## PbSiCSn (R3m)
LDA results
volume per atom: 20 Å3/atom

## tetragonal Ni-Mn compound NiMn (P4/mmm)
LAK results
remark: doubtful: it includes the strain energy of another functional's geometry
E_form: 0.0 eV/atom

## monoclinic PtCoGeSi (Pm)
PBE results
volume per atom: 14 Å3/atom

## tetragonal ordered Ga0.75Al0.25P (P-4m2)
LDA results
theoretical lowest direct band-gap energy E_dir: 1.486 eV

## tetragonal barium zirconium lead oxide (Ba2ZrPbO6) (P4/mmm), biaxial ε∥ = +0.5%, (110) plane
HSE06@PBE results
remark: doubtful: the step to a band edge, which was taken from another method's bands, may not hold here
theoretical band gap Eg: 2.6 eV

## hexagonal ordered Mo0.5W0.5SSe (P-6m2)
r2SCAN+rVV10 results
CBM effective mass: 0.62 m0

## Ta2Nb5P7 (C2/m)
MACE-MPA-0 (machine-learned potential) results
volume per atom: 16 Å3/atom

## wurtzite MgTe (P63mc), +3% uniaxial strain along [1-100]
PBEsol results
static εr: 8
observed: unstrained MgTe (β, wurtzite, P63mc): static permittivity 6.1

## LiTaN2 (R-3m)
PBE results
CBM effective mass: 0.68 m0

## AuCu3-type ThSn3
r2SCAN+SOC results
E_form: -0.4 eV/atom

## Pb2CuCdO4 (P4/mmm)
LDA results
theoretical band gap Eg: 0.0 eV

## monoclinic barium lanthanum niobium oxide (Ba2LaNbO6) (C2/m), biaxial ε∥ = -2.4%, (001) plane
PBEsol results
remark: without LO-TO splitting
top zone-centre optical mode: 765 cm^-1

## cubic perovskite PTO, optimization started from an orthorhombic Pmmm cell
PBE0 results
theoretical lowest direct band-gap energy E_dir: 3.456 eV

## Nb2WMoO8 (Pmmm)
PBEsol results
density of electronic states g(E) within roughly 0.4 eV on either side of the Fermi level: 0.465 states/eV per atom

## tetragonal ordered CaHf0.5Zr0.5O3 (P4/mmm)
r2SCAN results
remark: doubtful
harmonic average of the effective mass of holes over crystal directions: 1.319 m0

## Pb3ZrSn2O9 (P4/mmm)
PBEsol results
CBM effective mass: 0.34 m0

## monoclinic ordered W0.25Mo0.75N (C2/m), uniaxial strain ε = +1.5% along [010]
r2SCAN results
density of electronic states g(E) within roughly 0.2 eV on either side of the Fermi level: 0.416 states/eV per atom
E(ε) − E(0): 3.440 meV per atom
σ (uniaxial, tension positive): 7.515 GPa

## tetragonal lanthanum silver titanium oxide (LaAgTi2O6) (P4/mmm), biaxial ε∥ = +1.2%, (001) plane
PBE results
remark: doubtful
harmonic average of the effective mass of holes over crystal directions: 1.545 m0

## HfZrSe4, sheet
PET-MAD-S 1.6 (machine-learned potential) results
lowest zone-centre optic mode frequency (negative when imaginary): 54.60 cm^-1

## WMoSeSTe2 (P3m1), +1.5% biaxial strain in the (0001) plane
rev-vdW-DF2 results
E(ε) − E(0): 5.662 meV per atom
average in-plane normal stress (+ tensile, − compressive): 2.766 GPa

## sinoite (disilicon dinitride oxide), uniaxial strain ε = -1.2% along [010]
PBE results
static εr: 6
observed: unstrained Si2N2O (Cmc21): static permittivity 4.8 (ceramic, at 10 GHz)

## cubic strontium hafnium iron oxide (Sr2HfFeO6) (Fm-3m)
LDA results
density of electronic states g(E) within roughly 0.2 eV on either side of the Fermi level: 0.374 states/eV per atom
near-EF spin polarization: -100 %
largest local magnetic moment (spin contribution): 1.562 μB

## SnScSbS4 (I-4m2)
PBEsol results
volume per atom: 23 Å3/atom

## cubic perovskite SZO
MACE-MPA-0 (machine-learned potential) results
bulk elastic modulus: 157 GPa
observed: SrZrO3 (Pnma): bulk modulus 157 GPa (powder, quoted from McKnight et al. and Knight and Bull)